When SnTiNb2S8 (space group No. 2) is calculated with optB86b-vdW, the N(E) within ~0.4 eV of EF is 0.433 states/eV per atom.
When GaBr2I (space group P63/mmc) (-1.5% biaxial strain in the (11-20) plane) is calculated with GGA-PBEsol, the total energy per atom referenced to zero strain is 0.616 meV per atom and the average of the two in-plane principal stresses (tension taken as positive) is -0.146 GPa.
When PdCaN (space group No. 131) (fixed CaNiN cell) is calculated with optB86b-vdW, the N(E) within ~0.2 eV of EF is 0.299 states/eV per atom.
When silver aluminium sulfide (AgAlS2) (space group No. 156) (+1% biaxial (10-10) strain at constant perpendicular cell length) is calculated with HSE, the mean NN distance is 2.420 Å, the min. S–1NN distance is 2.384 Å and the maximum first-shell S–neighbour separation r_max is 2.783 Å.
When In3Al2N4As (space group R3m) (-3% biaxial strain in the (10-10) plane, other dimensions held) is calculated with PET-OMat-S (machine-learned potential) (remark: without LO-TO splitting), the highest phonon wavenumber at q = 0 (without LO–TO splitting) is 779 cm^-1.
We ran GGA-PBEsol on AuLa2LiO2Se2 (space group No. 115) (biaxially strained by +0.8% in the (001) plane) and found that its volume is 19 Å³ per atom.
We ran GGA-PBEsol on ZrCa2O4 (space group No. 55) (remark: without LO-TO splitting) and found that its highest phonon wavenumber at q = 0 (without LO–TO splitting) is 640 cm^-1.
We ran r2SCAN+D3(BJ) on SrZnO2 (space group Pnma) (at 4 GPa) and found that its volume is 13 Å³ per atom. Experiment gives SrZnO2 (Pnma) at ambient pressure a volume of 13.90 Å³/atom (diffraction).
We ran r²SCAN on powellite (calcium molybdate) (-1% axial strain in the [001] direction) and found that its softest optical mode frequency at q = 0 (negative if unstable) is 116.2 cm^-1, its one-third of the trace of the high-frequency dielectric tensor is 3.765, its zero-frequency electronic refractive index (directional average) is 1.940 and its extraordinary minus ordinary refractive index is 0.002. When unstrained CaMoO4 (powellite, I41/a) is measured, the refractive index is 1.97 (at 589 nm, anisotropic crystal) and the size of the birefringence is 0.011 (at 589 nm).
When Y4P3Se (space group No. 139) is calculated with HSE12s, the calculated band gap is 0.0 eV.
We ran HISS on AuPt6Sb (space group No. 225) and found that its calculated band gap is 0.0 eV.
When RbCl2 (space group No. 139) is calculated with WC, the softest optical mode frequency at q = 0 (negative if unstable) is 23.48 cm^-1.
We ran r²SCAN on CuNiIrBa (space group No. 160) (biaxially strained by -0.8% in the (0001) plane) and found that its N(E) within ~0.2 eV of EF is 0.511 states/eV per atom, its total energy per atom referenced to zero strain is 2.533 meV per atom and its average of the two in-plane principal stresses (tension taken as positive) is -2.470 GPa.
We ran GGA-PBEsol on TlRhF6 (space group R-3) (remark: doubtful) and found that its static εr is 11.
When In2GaAlSb2AsP (space group Cm) is calculated with r²SCAN, the average nearest-neighbor distance around As (CN = 4) is 2.558 Å and the average nearest-neighbor distance around Sb (CN = 4) is 2.716 Å.
We ran r²SCAN on In6P3AsSb2 (space group No. 156) and found that its length of lattice vector a is 4.349 Å, its lattice parameter c is 21.41 Å, its ρ is 5.210 g/cm3, its mean NN distance is 2.615 Å, its min. In–1NN distance is 2.551 Å and its maximum first-shell In–neighbour separation r_max is 2.830 Å.
When CuIn2Pt3 (space group No. 164) (fixed Pt3Ag2Cu cell) is calculated with r²SCAN, the N(E) within ~0.2 eV of EF is 0.522 states/eV per atom, the intraband plasma frequency ωp (isotropic average) is 6.790 eV, the bare in-plane plasma frequency ωp,ab is 6.548 eV, the ħω_p,c is 7.249 eV, the ⟨ρλ⟩ (orientational average) is 8.815 10⁻¹⁶ Ω m² and the resistivity–mean free path product in the basal plane is 8.680 10⁻¹⁶ Ω m².
We ran AM05 on CuSrSi (space group No. 109) and found that its N(E) within ~0.2 eV of EF is 0.485 states/eV per atom.
We ran WC on RhMoHfTa (space group No. 99) (fixed TaNbMoRh cell) and found that its calculated band gap is 0.0 eV.
When AgInGa4S4Se4 (space group P-42m) (+2.25% shear strain between [110] and [001]) is calculated with HSE (remark: without LO-TO splitting), the highest phonon wavenumber at q = 0 (without LO–TO splitting) is 356 cm^-1.
We ran PET-OMAD-S (machine-learned potential) on dimanganese phosphide (Mn2P) (space group No. 140) (+2.4% [001]/[110] shear strain) and found that its softest optical mode frequency at q = 0 (negative if unstable) is 197.8 cm^-1.
We ran HSE on Be2ZnCdSe4 (space group Pc) and found that its ΔHf is -0.9 eV/atom.
We ran LDA on VPt2S6 (space group C2/m) (remark: doubtful: it includes the strain energy of another functional's geometry) and found that its ΔHf is -0.7 eV/atom.
When CuYTeS (space group No. 8) is calculated with WC (remark: doubtful), the conduction-band effective mass is 0.56 m_e.